{"formula": "Sr2RuNbO6", "sg": "I4/m", "case": "+1.5% biaxial strain in the (001) plane", "xc": "MACE-MPA-0 (machine-learned potential)", "mean atomic volume [Å³ per atom]": 13.3}
{"formula": "CdAl2SnO6", "sg": "No. 164", "case": "biaxially strained by +0.75% in the (0001) plane", "xc": "rev-vdW-DF2", "remark": "without LO-TO splitting", "highest phonon wavenumber at q = 0 (without LO–TO splitting) [1/cm]": 834}
{"formula": "Dy4Ni3Ge7P", "sg": "No. 25", "xc": "PBE", "cell parameter a [angstrom]": 4.088, "cell length b [angstrom]": 4.133, "unit cell dimension c [angstrom]": 16.31}
{"formula": "ScCuS2", "sg": "No. 156", "case": "at 3 GPa", "xc": "PBE", "mean atomic volume [Å³ per atom]": 17.8, "observed": "ScCuS2 (P3m1) at ambient pressure: volume 18.40 Å³/atom (diffraction)"}